We ran DFT-r2SCAN on Co2FeSi (space group Fm-3m) and found that its density of states within about 0.2 eV of the Fermi energy is 0.149 states/eV per atom, its spin polarization P close to the Fermi level is 80.69 % and its maximum local spin moment is 3.184 μB. When it is measured, the ordered moment is 2.6 μB (L2_1 full Heusler, for Fe, 300 K, XMCD at L2).
We ran DFT-PBEsol on MnGe2 (space group P4/mmm) (spins alternating (100) planes) and found that its calculated band gap Eg is 0.00 eV.
We ran DFT-HSE06 on C10HgMn2O10 (space group P-1) (+4.5% biaxial strain in the (010) plane) and found that its calculated band gap Eg is 3.68 eV.
We ran sX-LDA on Ba3FeSn2O9 (space group P-3m1) and found that its maximum local spin moment is 4.477 μB.
When TaV3O8 (space group R-3) is calculated with DFT-PBEsol, the bulk modulus is 271 GPa.
When AlB3P4 (space group R3m) is calculated with DFT-r2SCAN, the formation energy is -0.33 eV atom⁻¹.
When Fe5Co2Pd (space group R3m) is calculated with DFT-r2SCAN, the total magnetic moment per atom is 2.30 μB per atom.
When CoPtPdNi (space group P2/m) is calculated with DFT-PBEsol, the total magnetic moment per atom is 0.81 μB per atom.
When Ru2NiAgAl6 (space group Amm2) is calculated with BEEF-vdW, the density of states within about 0.2 eV of the Fermi energy is 0.160 states/eV per atom.
We ran DFT-r2SCAN on L12 CrPd3 (space group Pm-3m) (biaxially strained by -0.8% in the (001) plane) and found that its density of states within about 0.4 eV of the Fermi energy is 1.089 states/eV per atom, its maximum local spin moment is 3.554 μB, its strain energy is 0.927 meV atom⁻¹ and its mean in-plane stress σ∥ (positive = tensile) is -1.321 GPa.
We ran DFT-HSE06 on ZnNi5 (space group P-62m) and found that its total magnetic moment per atom is 0.54 μB per atom.
We ran DFT-HSE06 on NaLiWO4 (space group I-4) (remark: doubtful) and found that its reciprocal of the direction-averaged inverse hole effective mass is 6.641 mₑ.
We ran DFT-r2SCAN on Hg5SeTe4 (space group I-4m2) and found that its cell length a is 4.611 angstrom, its cell length c is 32.31 angstrom, its density is 7.697 g/cm3, its mean distance to the closest neighbouring atom is 2.804 angstrom, its shortest Se nearest-neighbour distance is 2.724 angstrom and its maximum first-shell Se–neighbour separation r_max is 2.724 angstrom.
We ran DFT-PBEsol on Cu2B2S3Se (space group C2) (C2-ordered, unlike-pair fraction 42%) and found that its cell volume per atom is 14.4 Å³/atom.
We ran LAK on HfVS4 (space group C2/m) (cell parameters taken from HfSnS4) and found that its total magnetic moment per atom is 0.17 μB per atom.
We ran DFT-PBEsol on RhCo3Ni2Cu6 (space group I4/mmm) and found that its cell volume per atom is 11.2 Å³/atom.
When Co9AgCu2 (space group P-1) (-1.5% biaxial strain in the (001) plane, other dimensions held) is calculated with DFT-PBEsol, the density of states within about 0.4 eV of the Fermi energy is 1.160 states/eV per atom, the spin polarization P close to the Fermi level is -71.03 %, the maximum local spin moment is 1.684 μB, the strain energy is 7.661 meV atom⁻¹ and the mean in-plane stress σ∥ (positive = tensile) is -7.738 GPa.
We ran DFT-PBEsol on Ag6SbPTe6 (space group R3m) and found that its formation energy is 0.03 eV atom⁻¹.
We ran DFT-PBEsol on La3CuO6 (space group P2/m) and found that its reciprocal of the direction-averaged inverse hole effective mass is 2.449 mₑ, its Voigt–Reuss–Hill shear modulus is 54.73 GPa, its polycrystalline Young's modulus (Hill) is 144.1 GPa, its ν_VRH is 0.316 and its longitudinal wave velocity of the polycrystalline aggregate is 5.552 km s⁻¹.
We ran DFT-r2SCAN on PbBeSTe (space group I-4m2) and found that its formation energy is -0.19 eV atom⁻¹.
When CdMgZn3O5 (space group P1) (+1.2% uniaxial strain along [010]) is calculated with DFT-PBEsol, the cell volume per atom is 12.6 Å³/atom.
When Ti2NbMn3 (space group P4/mmm) (under uniaxial strain of -1.5% in the [001] direction) is calculated with PET-OMat-S (machine-learned potential), the cell volume per atom is 13.6 Å³/atom.
When Ta5Cr4 (space group I4/mmm) (biaxially strained by -1% in the (110) plane) is calculated with DFT-r2SCAN, the density of states within about 0.2 eV of the Fermi energy is 0.798 states/eV per atom, the strain energy is 2.977 meV atom⁻¹ and the mean in-plane stress σ∥ (positive = tensile) is -3.172 GPa.
When FeAu2In (space group Pmmm) (under uniaxial strain of +1.5% in the [100] direction) is calculated with DFT-HSE06, the density of states within about 0.4 eV of the Fermi energy is 0.290 states/eV per atom, the maximum local spin moment is 3.334 μB, the strain energy is 0.892 meV atom⁻¹ and the applied uniaxial stress (σ > 0 for tension) is 0.898 GPa.